First-principles data

[GGA-PBEsol] monoclinic W4FeNiB4 (space group C2/m), (100) in-plane biaxial strain of +3%, no out-of-plane cell relaxation: density of states within about 0.2 eV of the Fermi level = 0.420 states/eV per atom, energy relative to the unstrained cell = 44.05 meV/atom, mean in-plane stress, positive in tension = 21.67 GPa
[r²SCAN] tetragonal ordered TaMoGe0.5Si3.5 (space group P4mm): calculated band gap = 0.00 eV
[rSCAN] monoclinic ordered PbS0.5Se0.5Te (space group C2/m): density of states within about 0.4 eV of the Fermi level = 0.388 states/eV per atom
[DFT-LDA] tetragonal MgLu2O4 (space group I4/mmm), at p = 3 GPa: lowest optical phonon at the zone centre (negative if imaginary) = -143.9 cm⁻¹
[optB88-vdW] orthorhombic TaSbO5 (space group Cmcm), at p = 6 GPa: calculated band gap = 2.01 eV
[GGA-PBEsol] In2PSb (space group P4/mmm): lattice constant a = 4.095 Å, lattice constant c = 5.763 Å, density = 6.570 g/cm³, mean distance to the nearest neighbour = 2.881 Å
[DFT-LDA] monoclinic VPtTe4 (space group P2/m) (remark: doubtful: it includes the strain energy of another functional's geometry): formation energy = -0.26 eV/atom
[GGA-PBE] rhombohedral ordered In0.4Ga0.6Sb (space group R3m), -1% equibiaxial strain in (0001): energy relative to the unstrained cell = 1.853 meV/atom, mean in-plane stress, positive in tension = -0.897 GPa
[GGA-PBEsol] Te-I (remark: doubtful): elastic constant C44 = 46.76 GPa, Poisson's ratio (Hill average) = 0.232, longitudinal speed of sound in a polycrystal = 3.214 km/s, transverse speed of sound in a polycrystal = 1.898 km/s, elastic Debye temperature = 197.7 K [observed: C44 = 31.4 GPa (trigonal, adiabatic), Poisson's ratio = 0.33 (hexagonal), longitudinal speed of sound = 2610 m/s (hexagonal, 293 K), transverse speed of sound = 1.41 km/s (polycrystal, 98% dense, ultrasonic pulse-echo), Debye temperature = 153 K (low-temperature value)]
[rigid-ion Morse (force field)] antifluorite Li2O, at p = 12 GPa: volume = 7.6 Å³/atom [observed: Li2O (Fm-3m) at ambient pressure: volume = 8.23 Å³/atom (diffraction)]
[GGA-PBEsol] tetragonal SrAuSi3 (space group I4mm): volume = 19.0 Å³/atom
[GGA-PBEsol] LaYTe6, 2D sheet, in-plane strain: +3%, biaxial (remark: doubtful): density of states within about 0.2 eV of the Fermi level = 0.318 states/eV per atom